Computed values

Compound, Space group, Theory, Remark, Result, experimental value
Ag₂ZnGeTe₄, "I4̄, tetragonal", r²SCAN+rVV10, -, mean atomic volume 30.0 A^3/atom, -
Ta₅Be₂As(001), "I4/mcm, tetragonal", DFT (r2SCAN), -, E_surf 2.18 J/m², -
Rh₆AuIn₅, "Cmmm, orthorhombic", DFT (r2SCAN), -, crystal density 11.80 g/cm^3; formation energy ΔEcp relative to the most competing phases -12 meV per atom; cohesive energy 4.45 eV/atom; DOS at the Fermi level 0.19 per eV per atom, -
Pb2MoO5, C2/m, hybrid DFT (HSE06), -, ΔEf -1.61 eV/atom, "formation enthalpy = -1274 kJ/mol (298.15 K, solution calorimetry)"
Dy₃GaO₆, "Cmc2₁, orthorhombic", "r²SCAN, with faces that a learned potential relaxed and DFT didn't", -, "E_f (5 nm NP, from slabs relaxed by MLIP, not DFT) -3.335 eV/atom", -
Ce₃Te₄(211), "I4̄3d, cubic", DFT (r2SCAN), -, Ead of H using r²SCAN -0.566 eV; r2SCAN-calculated adsorption energy E_ads for CO -2.23 eV; E_ads(H) − E_ads(CO) (r²SCAN) 1.67 eV, -
BiAlTeO6, P-31c, DFT (r2SCAN), no self-trapped carrier was found, self-trapping energy of the hole polaron 0.00 eV, -
SbAsS₃, "Pnma, orthorhombic", a fit to the RPA's screening (on r²SCAN's bands), -, range-separation parameter μ 1.22 Å⁻¹, -
ZnFeRhO₄, "Imma, orthorhombic", r²SCAN+U, -, mean atomic volume 10.9 A^3/atom, -
ScZn₂Ge(111), "P4/mmm, tetragonal", r²SCAN+rVV10, -, E_surf 1.45 J/m², -
Co₃In₂O₈, "C2/m, monoclinic", DFT (r2SCAN), -, Wulff shape elongation 1.02; flatness of the crystal's equilibrium form 1.06; ⟨γ⟩_Wulff 1.313 J/m²; energy of formation for a particle 5 nanometres in size -1.361 eV/atom, -
Y₃BiS₆, "P2₁/m, monoclinic", "derived from HSE06, and from the study of self-trapping (r²SCAN, with the carrier's self-interaction removed), with any spin-orbit correction", -, calculated band gap (including any spin-orbit correction) minus the self-trapped hole level depth 0.81 eV, -